* LuMo2Si2 [I4/mmm]: r²SCAN average volume per atom 17.1 Å³ per atom
* Co3Si [Pm-3m]: AM05 average volume per atom 10.1 Å³ per atom
* RbK2TeH [P4/mmm]: revTPSS average volume per atom 32.7 Å³ per atom
* Cd2SePo [I-42d]: r²SCAN average volume per atom 33.3 Å³ per atom
* Ge4C [R3m]: PET-OMat-S (machine-learned potential) average volume per atom 19.0 Å³ per atom
* Y3PtAl3Sn2 intermetallic [P-62m]: HSE average volume per atom 21.8 Å³ per atom
* TiNbRu3Ga [Amm2], -3% uniaxial strain along [001]: HSE average volume per atom 14.2 Å³ per atom
* Ti3InN [Pm-3m], +4.5% uniaxial strain along [001]: r²SCAN average volume per atom 14.7 Å³ per atom
* BaPdLiGa [R3m]: r2SCAN+SOC average volume per atom 24.5 Å³ per atom
* IrIn6 [P4/mmm]: DFT-LDA average volume per atom 23.0 Å³ per atom
* HgIn2Se2Te2 [C2]: r²SCAN average volume per atom 33.0 Å³ per atom
* ordered Mg0.25Cd0.5Zn0.25S [Pmm2]: PET-MAD-S 1.6+D3(BJ) (machine-learned potential) average volume per atom 22.8 Å³ per atom
* AuBiOTe [P4/nmm]: HISS+SOC average volume per atom 20.7 Å³ per atom
* magnesium cadmium zinc sulfide MgCdZnS3 [P3m1], -2.4% biaxial strain in the (0001) plane: MACE-MPA-0 (machine-learned potential) average volume per atom 22.5 Å³ per atom
* zirconium tantalum nickel silicide ZrTaNiSi3 [Amm2]: PET-OMat-S (machine-learned potential) average volume per atom 15.6 Å³ per atom
* α-CO, at 1.5 GPa: r2SCAN+D3(BJ) average volume per atom 16.8 Å³ per atom
* CaLaIn4 intermetallic [Imm2]: r2SCAN+D3(BJ)-ATM average volume per atom 27.5 Å³ per atom
* ordered GeS0.5Se1.5 [Cm], -2.4% biaxial strain in the (001) plane: SevenNet-l3i5+D3(BJ) (machine-learned potential) (remark: doubtful: it relaxed to a cell whose proportions differ from the given one's by over 8%) average volume per atom 25.8 Å³ per atom
* LuRu2 intermetallic [Fd-3m]: r²SCAN average volume per atom 17.0 Å³ per atom
* ordered In0.5Al0.5P0.5As0.5 [R3m], -1% biaxial strain in the (0001) plane: N12 average volume per atom 23.2 Å³ per atom
* Pt3Pd3Ge2Si [Amm2]: OFR2 average volume per atom 14.7 Å³ per atom
* V2TiSiC4 [P3m1], +2.25% uniaxial strain along [0001]: r²SCAN average volume per atom 11.6 Å³ per atom
* ZrTa intermetallic [P4/nmm]: vdW-DF-cx average volume per atom 20.0 Å³ per atom
* ZrTeS4 [C2/m]: HSE06+D3 average volume per atom 24.1 Å³ per atom
* wurtzite InSb [P63mc], -1.5% biaxial strain in the (0001) plane: PET-OMAD-S (machine-learned potential) average volume per atom 33.9 Å³ per atom [experiment: unstrained InSb (F-43m): volume = 33.85 Å³/atom (diffraction)]
* ZrTiCSe [R3m]: r²SCAN average volume per atom 14.9 Å³ per atom
* BiSbTe2Cl2 [Pm]: rVV10 average volume per atom 32.6 Å³ per atom
* Al2Ga2GeO8 [C2/m]: r²SCAN average volume per atom 10.5 Å³ per atom
* nickel palladium platinum antimonide Ni2PdPt3Sb6 [R-3]: DFT-LDA average volume per atom 19.0 Å³ per atom
* Al2CO [I-42d], +2% uniaxial strain along [100]: r²SCAN average volume per atom 11.2 Å³ per atom
* ordered Cs0.25K0.75Cl [Cmmm]: r2SCAN+D3(BJ) average volume per atom 33.3 Å³ per atom
* NiAuBi3 intermetallic [P21/m]: HISS average volume per atom 24.5 Å³ per atom